As4S5 in P21/m by PBEsol, with HSE06's band energies → acoustic-phonon contribution to the hole resistivity, to the nearest 5% 20 %, hole momentum relaxation time 7 fs, mobility of holes along the most favourable axis, computed using full matrix elements 10 cm2/V·s, absolute value of the Seebeck coefficient S at p = 10¹⁸ cm⁻³ (p-type, same model) 580 μV/K, hole density-of-states effective mass (HSE06 bands) 3.16 m_e, p-type weighted mobility μ_p(m_d*/m_0)^(3/2) 37 cm2/V·s
Ti6AlGe in P-6m2 by DFT (r2SCAN) → magnetic moment 0.00 μB/atom
Rh2Sn3S3 in #148 by phonons at Γ and the response to a field (r2SCAN+rVV10) → relative permittivity ε_r (static, AMSET input) 20.4, effective polar optical phonon energy ħω_po 25 meV
BaGa2SiSe6 in #1 by strained cells' stresses (r2SCAN) → longitudinal elastic stiffness given to AMSET 51 GPa
Ti3MnB4 in Pmmm by DFT (r2SCAN) (remark: the magnetic order is undecided) → magnetic moment 0.00 μB/atom
NaSb in #14 by Boltzmann equation in r2SCAN → ratio of coherence conductivity κ_c to total lattice thermal conductivity κ_L at 300 K (BTE with the r2SCAN functional) 18.75 %, κ_L,max/κ_L,min at 300 K (r2SCAN, BTE) 1.97, lowest principal lattice thermal conductivity at 300 K from the phonon Boltzmann equation with r2SCAN force constants 0.53 W/mK, mean phonon Γ/ω at 300 K (r2SCAN BTE) 5.66 %, r2SCAN BTE lattice thermal conductivity at 300 K, averaged over x, y and z 0.72 W/mK
CuHgMn2O6 in #12 by r2SCAN+U, with HSE06's ε∞ → static k value 9.4
cubic CuSe2 by anisotropic Eliashberg theory in r2SCAN → Tc within anisotropic Migdal-Eliashberg theory at the r2SCAN level 2.1 K; vs measured: superconducting temperature 2.4 K (by resistivity and specific heat, on a single crystal)
B2 ScAg by DFT (r2SCAN) → intrinsic resistivity at 300 K 20.4 μΩ cm
ErNi5B2 in #71 by DFT (r2SCAN) → elastic shear modulus 95 GPa, Young's modulus 246 GPa
ErZn2 in #74, wavelength: 555, thickness: 200 by PBEsol, from the optical spectrum → Drude plasma frequency 4.35 eV
Bi3(TeO6)(BO3) in #173 by hybrid DFT (HSE06) → volume 14.2 Å^3/atom; vs measured: volume 13.97 Å³/atom (293 K, diffraction)
WO3 in #14 by DD-RSH-CAM with spin-orbit coupling → calculated DD-RSH-CAM direct–fundamental gap difference E_g,dir − E_g 0.00 eV
BiSb3Se6 in P21/m, (001) surface by r2SCAN+rVV10 → surface energy per unit area 0.24 J m-2
Pr3Pt4 in #148 by DFT (r2SCAN) → ΔH_f -1.15 eV per atom
La4CoSn8 in #25 by DFT (r2SCAN) → elastic shear modulus 32 GPa, Young's modulus 81 GPa